Calculations on ordered TiS0.5Se1.5 (P-1, no. 2) with r2SCAN+rVV10 yield a lowest optical phonon at the zone centre (negative if imaginary) of 49.70 cm⁻¹.

With PET-OMAD-S (machine-learned potential), we obtain for Ga5N2Sb3 (Imm2, no. 44) a lowest optical phonon at the zone centre (negative if imaginary) of -31.04 cm⁻¹.

With SCAN, we obtain for TaNbInC (P-3m1, no. 164) a density of states within about 0.2 eV of the Fermi level of 0.413 states/eV per atom.

Calculations on BiTe2 (P-1, no. 2) with PBEsol+D3(BJ) (remark: doubtful: it includes the strain energy of another functional's geometry) yield an energy of formation of 0.0 eV per atom.

With SOGGA, we obtain for tetragonal SrCuO2 a lowest optical phonon at the zone centre (negative if imaginary) of 148.1 cm⁻¹.

With HISS, we obtain for Zr6Ti4MgAg (I4/mmm, no. 139) a volume of 21 Å³ per atom.

Calculations on MgCd2STe2 (P3m1) with r2SCAN yield an elastic Debye temperature of 190.0 K.

Calculations on RhPt2Al2 (P-3m1, no. 164) with SevenNet-l3i5 (machine-learned potential) yield a lowest optical phonon at the zone centre (negative if imaginary) of 104.3 cm⁻¹.

Calculations on SnPb4SeTe4 (C2/m, no. 12) with r2SCAN yield a highest zone-centre vibration of the computed cell of 114.9 cm⁻¹ and an energy of mixing from Pb5SeTe4 and Sn5SeTe4 in the C2/m structure of -0.821 meV/atom.

With PET-OMat-S (machine-learned potential), we obtain for Hf2RhCu3 (P4mm, no. 99) (pressure: 4 GPa) (remark: without LO-TO splitting) a top optical phonon of 202 cm⁻¹.

With DD-RSH-CAM, we obtain for Cd3SnSe4 (I-42m, no. 121) a calculated band gap of 1.8 eV.

Calculations on Hf5TiS6 (P-62m, no. 189) with HSE06 yield a density of states within about 0.4 eV of the Fermi level of 0.088 states/eV per atom, a shear modulus (Hill average) of 106.0 GPa, a Young's modulus (Hill average) of 260.6 GPa, a highest zone-centre vibration of the computed cell of 366.7 cm⁻¹, an energy of mixing from TiS and HfS in the P-6m2 structure of 8.057 meV/atom and a Poisson's ratio (Hill average) of 0.229.

With AM05, we obtain for Pb4Zn2Se3Te3 (Cm) a hole mass (harmonic mean over directions) of 0.280 m_e.

As measured, unstrained CaWO4 (I41/a) has a highest zone-centre phonon of 910 cm⁻¹ (spontaneous Raman). Calculations on tetragonal calcium tungstate (-3% [001] uniaxial strain) with PBEsol (remark: without LO-TO splitting) yield a top optical phonon of 907 cm⁻¹.

Calculations on GaB2NAs2 (P3m1, no. 156) (pressure: 6 GPa) with r2SCAN+rVV10 yield a calculated smallest direct gap of 0.360 eV.

Calculations on Sc2H2ClBr3 (P3m1) with LDA (remark: without LO-TO splitting) yield a top optical phonon of 1192 cm⁻¹.

Calculations on AuSbO4 (C2/c) with r2SCAN yield a lowest optical phonon at the zone centre (negative if imaginary) of 91.57 cm⁻¹.

Calculations on CaIr2As2 (I4/mmm, no. 139) with r2SCAN yield a volume of 19 Å³ per atom.

With MACE-MPA-0 (machine-learned potential), we obtain for Mg3ZrAg4 (P4/mmm, no. 123) (remark: without LO-TO splitting) a top optical phonon of 218 cm⁻¹.

With HSE06, we obtain for ordered Cd0.5Hg0.25Zn0.25S (R3m, no. 160) (+2% [1-100] uniaxial strain) a mean transverse strain of -0.670 %.

With HISS, we obtain for TiGe (P-6m2, no. 187) a density of states within about 0.2 eV of the Fermi level of 0.414 states/eV per atom, a spin polarisation near the Fermi level of -40.62 % and a largest spin moment on one atom of 1.385 μB.

With TM, we obtain for HfPdCuSn (F-43m, no. 216) a density of states within about 0.2 eV of the Fermi level of 0.336 states/eV per atom and a mean Fermi velocity of 6.922 10⁵ m/s.

With r2SCAN+rVV10+SOC, we obtain for V2TaIr (P42/mmc, no. 131) a density of states within about 0.2 eV of the Fermi level of 0.618 states/eV per atom.

Calculations on TaCo2Al (P4/mmm, no. 123) with r2SCAN yield a volume of 13 Å³ per atom.